Calculations on C<sub>24</sub>H<sub>12</sub>B<sub>2</sub>N<sub>4</sub>S<sub>4</sub> (#2) (at p = 2 GPa) with rVV10 yield a mean atomic volume of 10.9 Å³ per atom. In the lab, C24H12B2N4S4 (P-1) at ambient pressure shows a volume of 12.65 Å³/atom (173 K, diffraction). Calculations on ordered PbZnSe<sub>0.5</sub>Te<sub>1.5</sub> (#115) (cell parameters taken from Cd<sub>2</sub>Zn<sub>2</sub>SeTe<sub>3</sub>) with HSE06 yield a photon energy at which the absorption coefficient reaches 10 μm⁻¹ of 1.719 eV, a R(589 nm) of 30.85 %, a RI at 589 nm of 3.376, a k (589 nm) of 0.616, a RI at 193 nm of 1.539 and a k (193 nm) of 2.253. With PBEsol+DMFT, we obtain for CrPt<sub>2</sub>Al<sub>4</sub> (#166) a maximum long-time d-shell magnetic moment in the paramagnetic phase of 3.106 μ_B and a largest instantaneous d-shell magnetic moment of 3.399 μ_B. With r2SCAN, we obtain for LaSO (Cmce) a median energy of optical transitions of 7.303 eV. With vdW-DF2, we obtain for ZrSiC<sub>2</sub> (#115) a mean atomic volume of 14.1 Å³ per atom. Calculations on YTaN<sub>2</sub>O (#99) (at p = 10 GPa) with PBEsol yield a mean atomic volume of 12.5 Å³ per atom. With HSE12, we obtain for InNbS<sub>3</sub> (#11) a computed band gap E<sub>g</sub> of 0.00 eV. Calculations on Hf<sub>2</sub>CSe MAX phase (+1.6% biaxial strain parallel to (0001)) with rev-vdW-DF2 yield a computed band gap E<sub>g</sub> of 0.00 eV. Calculations on ScBiGa2O6 (P-3) (on the lattice of YScGa2O6) with mBEEF yield a directionally averaged hole effective mass (harmonic mean) of 1.738 mₑ. Calculations on 1T-HfS<sub>2</sub> (#164) (+1% strain applied along the [0001] axis) with rev-vdW-DF2 yield a m<sub>e</sub>* of 0.56 mₑ. With PBEsol, we obtain for PbPd<sub>6</sub>Bi (#123) (remark: doubtful) a N(E) within ~0.2 eV of E<sub>F</sub> of 0.447 states/eV per atom. With SevenNet-l3i5 (machine-learned potential), we obtain for ordered HgGa<sub>1.5</sub>Al<sub>0.5</sub>In (#71) a formation energy per atom of 0.05 eV atom⁻¹. Calculations on NiRhAl<sub>2</sub> (#225) with PET-OMat-S (machine-learned potential) yield a formation energy per atom of -0.82 eV atom⁻¹. Calculations on AgAu<sub>3</sub>Bi<sub>4</sub>O<sub>8</sub> (#44) with HLE17 yield a m<sub>e</sub>* of 0.53 mₑ. Calculations on Nb<sub>2</sub>V<sub>3</sub>Mo<sub>2</sub> (#166) with r²SCAN+SOC yield a N(E) within ~0.2 eV of E<sub>F</sub> of 1.136 states/eV per atom. With MACE-MPA-0 (machine-learned potential), we obtain for In2AlP2As (Cm) (remark: without LO-TO splitting) a highest-frequency Γ mode without LO–TO splitting of 409 cm^-1. With PBEsol, we obtain for Ti3Mo13 (Amm2) a N(E) within ~0.4 eV of E<sub>F</sub> of 0.645 states/eV per atom. Calculations on NbF<sub>4</sub> (#139) (+3% biaxial strain parallel to (001)) with r²SCAN+D3(BJ) yield a strain energy E<sub>s</sub> of 22.82 meV per atom and a mean biaxial stress (tension positive) of 8.556 GPa. With B1WC, we obtain for MgV<sub>2</sub>O<sub>5</sub> (#63) a computed band gap E<sub>g</sub> of 2.86 eV. Calculations on LaPd<sub>3</sub>B (#221) with MACE-MPA-0 (machine-learned potential) yield a mean atomic volume of 17.1 Å³ per atom. Experimentally, it has a volume of 15.13 Å³/atom (diffraction). With PET-OMat-S (machine-learned potential), we obtain for BiCuHf<sub>2</sub>N<sub>4</sub> (#63) a wavenumber of the lowest-lying optical phonon at the Brillouin zone centre (negative if imaginary) of -96.98 cm^-1. Calculations on LiCd<sub>2</sub>AlSe<sub>4</sub> (#82) with LDA yield a formation energy per atom of -0.81 eV atom⁻¹. With SCAN+rVV10, we obtain for Na<sub>3</sub>TaSe<sub>4</sub> (#121) (remark: doubtful: it includes the strain energy of another functional's geometry) a formation energy per atom of -1.06 eV atom⁻¹. Calculations on Mg2BiI (P4/mmm) with HSE06 yield a computed band gap E<sub>g</sub> of 0.00 eV. With MACE-MPA-0 (machine-learned potential), we obtain for HfCoNiSi<sub>2</sub> (#66) a formation energy per atom of -0.76 eV atom⁻¹. Calculations on Na<sub>3</sub>BiAs<sub>6</sub>Se<sub>12</sub> (#147) with HSE06 yield a formation energy per atom of -0.41 eV atom⁻¹. With PBEsol+D3(BJ), we obtain for C4Cl6 (C2/m) (remark: doubtful: it includes the strain energy of another functional's geometry) a formation energy per atom of 0.09 eV atom⁻¹. With HSE06+D3(BJ), we obtain for P<sub>4</sub>SeO<sub>7</sub> (#2) (at p = 4 GPa) a computed band gap E<sub>g</sub> of 4.04 eV. With OFR2, we obtain for FeB-type ZrGe (at p = 4 GPa) a N(E) within ~0.2 eV of E<sub>F</sub> of 0.233 states/eV per atom. Calculations on ordered TaSnS<sub>3.5</sub>Se<sub>0.5</sub> (#156) (+3% [11-20]/[1-100] shear strain) with r²SCAN+rVV10 yield a N(E) within ~0.4 eV of E<sub>F</sub> of 0.301 states/eV per atom, a strain energy E<sub>s</sub> of 3.307 meV per atom and a shear component of the stress tensor of 1.669 GPa. With r2SCAN, we obtain for PrGaO<sub>3</sub> (#221) a net magnetization of 0.40 μB per atom. With MACE-MPA-0 (machine-learned potential), we obtain for VTa<sub>3</sub>B<sub>4</sub> (#25) a mean atomic volume of 10.8 Å³ per atom.